First-principles data

At the rev-vdW-DF2 level, WTiSe2Te2 [P-6m2] (+1.5% biaxial strain in the (0001) plane) shows an energy relative to the unstrained cell of 4.775 meV/atom and a mean in-plane stress, positive in tension of 2.154 GPa.
According to LDA, AsScSeTe₂ [R3m] has a volume of 25.2 Å³/atom.
According to Stillinger-Weber (force field), ordered ZnS₀.₅Se₀.₅ [P3m1] (+1.5% uniaxial strain along [11-20], other dimensions held) (remark: without LO-TO splitting) has a highest zone-center phonon frequency of 440 cm-1.
At the WC level, V₆O₇F₅ [Amm2] (Amm2 order with 62% unlike pairs) shows a density of states within about 0.4 eV of the Fermi level of 0.510 states/eV per atom, a spin polarisation near the Fermi level of 95.52 % and a largest spin moment on one atom of 1.548 μB.
At the PBE+rVV10L level, Mn₂SbCl [P-6m2] shows a net magnetic moment of 0.00 μB/atom.
At the PBE level, elemental manganese [Fm-3m] shows an elastic constant C44 of 169.1 GPa.
According to HSE06@PBE, ordered In₀.₅Al₀.₅N [P3m1] has a computed smallest direct gap of 1.221 eV. Experimentally, In0.5Al0.5N (alloy, wurtzite, P63mc) has an optical gap of 2.56 eV (film, sputtered on sapphire, degenerate n-type 10^20-10^21 cm-3, Burstein-Moss shifted).
At the SevenNet-0 (machine-learned potential) level, Fe₆GaBi [P-6m2] shows a lowest optical phonon at the zone centre (negative if imaginary) of 47.83 cm⁻¹.
At the r2SCAN level, BaCdBiF [P4/nmm] shows a mean electron effective mass of 0.18 m_e.
At the HSE06@PBE level, Ga₂AlN₃ [P3m1] shows a computed band gap of 3.69 eV. Measurements on Ga2AlN3 (alloy, P63mc) find a band gap of 4.09 eV (film, photoluminescence peak).
At the LDA level, monoclinic strontium zinc tungstate (+2% biaxial strain in the (001) plane) shows a longest distance from O to its first shell of neighbours of 2.134 Å and a strain normal to the (001) plane of -2.025 %.
At the MACE-MPA-0 (machine-learned potential) level, YGa5 [P6/mmm] shows a volume of 20.1 Å³/atom.